* GaAl$_{4}$As$_{4}$P (I$\bar{4}$): GGA-PBE (remark: doubtful) effective mass of electrons 0.33 mₑ
* BaSrAl$_{4}$Ga$_{4}$ intermetallic (C2/m): MACE-MPA-0 (machine-learned potential) bulk elastic modulus 51 GPa
* RuPtPd$_{4}$Bi$_{6}$ intermetallic (R$\bar{3}$): GGA-PBEsol calculated bandgap 0.0 eV
* FeCoPt (P3m1), (11-20) surface, 6.6 Å film: EAM (force field) γ$_{surf}$ 2.5 J/m²
* cadmium mercury telluride (CdHg$_{4}$Te$_{5}$) (I$\bar{4}$m2), (100) surface, t$_{film}$ = 4.7 Å: GGA-PBE average nearest-neighbour interatomic distance 2.793 angstrom, slab thickness d between the centres of the outermost atoms 2.925 angstrom, shortest nearest-neighbor distance 2.790 angstrom
* barium calcium fluoride (BaCaF$_{4}$) (R$\bar{3}$m), (11$\bar{2}$0) surface, t$_{film}$ = 4.2 Å: PW91 (remark: doubtful) calculated bandgap 6.5 eV
* PdNiGeSi (Pmn2$_{1}$), (100) surface, t$_{film}$ = 5.2 Å: GGA-PBE WF 4.3 eV
* Ti$_{4}$NbReIr$_{2}$ intermetallic (R$\bar{3}$m), neutral Ti vacancy ($\mathrm{V_{Ti}}$) (14-fold site), 32-atom host supercell, chemical potentials taken from the elemental phases: LDA formation energy 1.5 eV
* orthorhombic CsPbBr$_{3}$ (Pnma), (010) surface, t$_{film}$ = 4.5 Å: GGA-PBEsol γ$_{surf}$ 0.1 J/m²
* Ga$_{3}$PAs$_{2}$ (Imm2), (010) surface, t$_{film}$ = 12.0 Å: GGA-PBE γ$_{surf}$ 0.6 J/m²
* pyrite-type CuSe$_{2}$: PET-OMat-S (machine-learned potential) volume 19 Å3/atom; vs experiment: CuSe2 (Pnnm): volume = 19.43 Å³/atom (diffraction)
* lithium scandium telluride (LiScTe$_{4}$) (P2$_{1}$/c), Sb substituting for Te ($\mathrm{Sb_{Te}}$) (next to 1 Li, 2 Sc and 1 Te), 1 out of 16: GGA-PBEsol a 6.908 angstrom, b-axis lattice constant 6.974 angstrom, unit cell dimension c 6.955 angstrom, average nearest-neighbor distance at the 4-coordinate dopant site 2.904 angstrom, volumetric strain based on volume per atom 0.002 %
* In$_{2}$Al$_{3}$As$_{4}$Sb (Cm): GGA-PBEsol hole effective mass m$_{h}$* harmonically averaged over directions 0.128 mₑ
* magnesium zinc selenide (MgZn$_{2}$Se$_{3}$) (Imm2), (010) surface, t$_{film}$ = 12.2 Å: HSE06@PBE calculated bandgap 2.9 eV
* Pb$_{2}$SSe (P4mm), Ag substituting for Pb ($\mathrm{Ag_{Pb}}$) (next to 2 S and 4 Se), 1 out of 16: GGA-PBEsol substitutional energy 1.5 eV
* Ga$_{3}$P$_{2}$Sb (I$\bar{4}$m2), neutral P vacancy ($\mathrm{V_{P}}$), 30-atom supercell: LDA calculated E$_{LUMO}$ − E$_{HOMO}$ 0.000 eV
* aluminum indium sulfide (Al$_{3}$InS$_{6}$) (R3): GGA-PBEsol (remark: doubtful) effective mass of electrons 0.55 mₑ
* strontium calcium bismuth oxide (Sr$_{2}$Ca$_{2}$Bi$_{2}$O) (Imm2), (100) surface, t$_{film}$ = 12.0 Å: GGA-PBEsol (remark: doubtful) WF 3.2 eV
* manganese zinc aluminum telluride (MnZnAl$_{4}$Te$_{8}$) (P1), neutral Al self-interstitial ($\mathrm{Al_{i}}$), 28-atom host supercell, chemical potentials taken from the elemental phases: r²SCAN (remark: doubtful: it includes the strain energy of another functional's geometry) formation energy 2.5 eV
* cadmium zinc oxide (CdZn$_{3}$O$_{4}$) (P3m1), neutral O vacancy ($\mathrm{V_{O}}$) (site 3 of 4), 32-atom supercell: GGA-PBEsol calculated largest spacing between adjacent energy levels near the Fermi level 0.553 eV, calculated E$_{LUMO}$ − E$_{HOMO}$ 0.553 eV; vs experiment: CdZn3O4 (alloy, P63mc): band gap = 2.46 eV (film, near-band-edge luminescence)
* KMnBi (P4/nmm), neutral Bi-on-Mn antisite, 24-atom cell: r²SCAN cell spin magnetic moment 4 μ_B, maximum atom-resolved spin moment 4.287 μ_B
* WMoSeTe$_{3}$ (P3m1), As substituting for Te ($\mathrm{As_{Te}}$) (site 2 of 3), dopant: As, 8.33%: rev-vdW-DF2 a 3.452 angstrom, unit cell dimension c 13.76 angstrom, average nearest-neighbor distance at the 3-coordinate dopant site 2.578 angstrom, volumetric strain based on volume per atom -1.844 %
* cubic AlAs, (110) surface, t$_{film}$ = 10.1 Å: PBE+D3(BJ) electron affinity (EA) 4.5 eV; vs experiment: AlAs (zincblende, F-43m): electron affinity = 3.5 eV (298 K)
* gallium bismuth selenide (Ga$_{2}$BiSe$_{4}$) (P4/nnc), Zn substituting for Ga ($\mathrm{Zn_{Ga}}$) (site 1 of 2), 1 out of 8: GGA-PBEsol substitutional energy 1.1 eV